Calculated properties

Compound	Space group	System	measured	Method	Remark	Result
Mo2 Nb2 S1 Se5	Pm, No. 6	(001) plane strained biaxially by +0.8%	-	GFN1-xTB (tight binding)	-	density of states within about 0.2 eV of the Fermi level 0.496 states/eV per atom; energy relative to the unstrained cell 0.986 meV/atom; mean in-plane stress, positive in tension 0.898 GPa
C1 N1 Zr2	R-3m, No. 166	-	-	r2SCAN meta-GGA	-	theoretical band gap 0.00 eV
Ba2 O6 Ti1 Zr1	Fm-3m, No. 225	uniaxial strain ∥ [110]: +1.5%, transverse dimensions constant	-	rigid-ion Morse (force field)	-	lowest optical phonon at the zone centre (negative if imaginary) 115.5 cm⁻¹
rock-salt cadmium sulfide	-	(001) plane strained biaxially by +4.5%	CdS (F-43m): highest zone-centre phonon = 246 cm⁻¹ (film, 4.1 nm, 100 K, in situ resonant Raman)	MACE-MPA-0 (machine-learned potential)	without LO-TO splitting	highest zone-center phonon 200 cm-1
ordered WSe0.5Te1.5	P3m1, No. 156	at a pressure of 4.5 GPa	-	DFT-LDA	without LO-TO splitting	highest zone-center phonon 286 cm-1
B2 TaRu	Pm-3m	-	a = 3.187 Å (diffraction); TaRu (L1_0, P4/mmm): density = 14.83 g/cm³	DFT (PBEsol)	-	lattice constant a 3.142 Å; density 15.10 g/cm³; mean distance to the nearest neighbour 2.721 Å
Co1 O6 Rb4 V1	Amm2, No. 38	-	-	PBE+U	-	magnetic moment 0.00 μB/atom
LuYIn2O6	Imm2	-	-	DFT-LDA	doubtful: it includes the strain energy of another functional's geometry	formation energy -2.81 eV/atom
CrAlBr6	-	sheet	-	DFT (PBE)	-	ionization potential 6.53 eV
ordered MnS0.5Te0.5	P3m1, No. 156	-	-	DFT (PBEsol)	not the ground state	volume 25.1 Å³/atom
h-boron nitride	P63/mmc, No. 194	-	C33 = 18.7 GPa (hexagonal, pyrolytic), C44 = 2.52 GPa (hexagonal, pyrolytic), Poisson's ratio = 0.23 (hexagonal)	rev-vdW-DF2	-	elastic constant C33 34.56 GPa; elastic constant C44 3.62 GPa; Poisson's ratio (Hill average) 0.224
ferric oxide	R-3c, No. 167	-	Fe2O3 (haematite, R-3c): density = 5.2 g/cm³	DFT-LDA	not the ground state	density 6.458 g/cm³; mean distance to the nearest neighbour 1.844 Å; lattice constant a 4.650 Å; lattice constant c 13.16 Å; mean distance from the Fe site to its 6 nearest neighbours 1.890 Å
MnFeCoGe	F-43m	-	saturation moment per atom = 1.05 μB (polycrystal, 3 K, vibrating sample magnetometry)	r2SCAN meta-GGA	-	magnetic moment 1.01 μB/atom
KLiMoO4	Cm	-	-	DFT (PBEsol)	doubtful	hole mass (harmonic mean over directions) 5.046 m_e
As1 B2 N1	P-4m2, No. 115	(110) plane strained biaxially by -1%	-	GFN1-xTB (tight binding)	without LO-TO splitting	highest zone-center phonon 869 cm-1
hafnium germanate	P-4m2, No. 115	-	-	MACE-MPA-0 (machine-learned potential)	doubtful: the cell is unstable against strain in DFT	elastic constant C11 271.6 GPa; elastic constant C12 268.9 GPa; elastic constant C13 64.07 GPa; elastic constant C33 162.6 GPa; elastic constant C44 -293.6 GPa
ordered V5Sn1.5Si1.5	P-62m, No. 189	under biaxial strain of -3.6% in the (10-10) plane, other dimensions fixed	-	SCAN	-	density of states within about 0.4 eV of the Fermi level 0.709 states/eV per atom
Cu2AlGaO4	Imm2	+1% biaxial strain in the (001) plane	-	DFT-LDA	-	electron effective mass 0.53 m_e
In1 Lu1 Pd1	P-62m, No. 189	(0001) plane strained biaxially by -1%	-	DFT (PBEsol)	-	theoretical band gap 0.00 eV
Co3 Fe4 Mn1	Im-3m, No. 229	-	-	DFT (PBEsol)	without LO-TO splitting	highest zone-center phonon 327 cm-1
C1 Ge1 Sn2	P-4m2, No. 115	-	-	WC	-	density of states within about 0.2 eV of the Fermi level 0.112 states/eV per atom
Cu3 Se2	P4mm, No. 99	-	-	PET-OMAD-S (machine-learned potential)	-	shear modulus (Hill average) 23.15 GPa; Young's modulus (Hill average) 63.25 GPa; elastic constant C11 119.6 GPa; elastic constant C12 51.00 GPa; elastic constant C13 61.18 GPa; elastic constant C33 122.3 GPa
Ba1 I1 Lu1 O2	Cmcm, No. 63	at the lattice parameters of BaBiO2I	-	DFT (PBEsol)	-	mean distance to the nearest neighbour 2.528 Å; mean distance from the Lu site to its 4 nearest neighbours 2.136 Å
SrIn2SbP	P63mc	-	-	LAK	doubtful: it includes the strain energy of another functional's geometry	formation energy -0.67 eV/atom
PbCl2-type barium chloride	-	-	static permittivity = 9.81 (298 K)	DFT (PBEsol)	-	static dielectric constant 10.3
SrZrO3	Imma	-0.8% biaxial strain in the (001) plane	unstrained SrZrO3 (Pnma): volume = 13.79 Å³/atom (diffraction)	PET-OMat-S+D3(BJ) (machine-learned potential)	-	volume 13.8 Å³/atom
Al1 Ba2 Co1 F9	P21, No. 4	-	-	PBE+U	-	lattice constant a 5.709 Å; lattice constant b 7.426 Å; lattice constant c 9.001 Å; β of the conventional cell 91.00 °
hunchunite (Au2Pb)	-	(001) plane strained biaxially by +1%	-	PET-OMat-S (machine-learned potential)	-	energy relative to the unstrained cell 0.164 meV/atom; mean in-plane stress, positive in tension 0.113 GPa
Ge1 Si1 Sn2 Te8	Pmmm, No. 47	-	-	DFT (PBEsol)	-	density 5.906 g/cm³; mean distance to the nearest neighbour 2.773 Å; lattice constant a 4.278 Å; lattice constant b 9.368 Å; lattice constant c 9.533 Å; mean distance from the Te site to its first shell of neighbours 2.826 Å
Al3 As2 In3 Sb4	P3m1, No. 156	-	-	PET-MAD-S 1.6 (machine-learned potential)	-	formation energy -0.30 eV/atom
ZrWO5	I4mm	-	-	optB88-vdW	-	volume 19.8 Å³/atom
ordered Mg0.5Cd0.5Te	P-4m2, No. 115	-	-	DFT (PBE)	-	volume 35.3 Å³/atom